First-principles data

Zr4RuCu in Cmmm, -1% biaxial strain in the (100) plane
functional: r2SCAN
lowest q = 0 optical phonon frequency ν_opt (minus sign if imaginary): 93.45 1/cm

Al1 As3 Ga2 In1 Sb1 in Cm, biaxially strained by +2% in the (100) plane
functional: HSE06
calculated E_gap: 0.7 eV

CdP2 in I4122
functional: r2SCAN
E_form: -0.2 eV atom⁻¹

C1 N1 Nb2 Ta2 in P3m1, biaxially strained by -2% in the (11-20) plane
functional: HSE06
D(E) averaged from about 0.2 eV below to about 0.2 eV above E_F: 0.288 states/eV per atom
ΔE vs. the undeformed cell: 19.60 meV per atom
average in-plane stress (tensile positive): -11.98 GPa

Ba3P2O8 in R-3m, +2.25% shear strain between [1-100] and [11-20]
functional: PBEsol
remark: without LO-TO splitting
highest phonon wavenumber at q = 0 (without LO–TO splitting): 1021 1/cm
experimental value: unstrained Ba3P2O8 (R-3m): highest zone-centre phonon 1043 cm⁻¹ (powder, Raman)

HfSn3S3Se5 in P3m1, +0.5% uniaxial strain along [11-20]
functional: rVV10
lowest q = 0 optical phonon frequency ν_opt (minus sign if imaginary): 14.60 1/cm

In3AlN3As in Cm, on the lattice of Ga3AlN3As
functional: r2SCAN
remark: doubtful: the result may have an error that comes from the set-up or the analysis
d_avg (In site to first-shell neighbours): 2.125 Å

Al2 As1 In2 N3 in Cm
functional: BEEF-vdW
atomic volume: 16 Å³/atom

Cu1 Sn1 Sr1 in P4/nmm
functional: HSE06
calculated E_gap: 0.0 eV

Rh1 S2 Te1 in C2/m, biaxially strained by +1.6% in the (001) plane
functional: r2SCAN
lowest q = 0 optical phonon frequency ν_opt (minus sign if imaginary): 52.35 1/cm

H4 Pd1 Sr1 in Immm
functional: r2SCAN
calculated E_gap: 1.9 eV

Ag1 Bi1 Br6 Cs2 in Fm-3m, biaxially strained by +0.5% in the (001) plane
functional: r2SCAN
remark: without LO-TO splitting
highest phonon wavenumber at q = 0 (without LO–TO splitting): 173 1/cm
experimental value: Ag1 Bi1 Br6 Cs2 (Fm-3m): highest zone-centre phonon 177 cm⁻¹ (by Raman spectroscopy, on a single crystal)

Ga2 In1 N6 Sc2 Y1 in Cm, using the YInSc2Al2N6 cell parameters
functional: RS-DDH
calculated E_g^dir: 2.419 eV

Ag1 Cu1 Rh1 Si1 in F-43m, using the IrRhCuSi cell parameters
functional: LDA
D(E) averaged from about 0.2 eV below to about 0.2 eV above E_F: 0.430 states/eV per atom
Fermi-surface average of v_F: 7.519 10⁵ m/s

Ba2 F2 O1 Se2 V2 in I4/mmm, uniaxially strained by +0.75% along [100]
functional: PBEsol
remark: not the ground state
atomic volume: 18 Å³/atom

N1 Zr2 in Pnnm
functional: HISS
D(E) averaged from about 0.4 eV below to about 0.4 eV above E_F: 0.337 states/eV per atom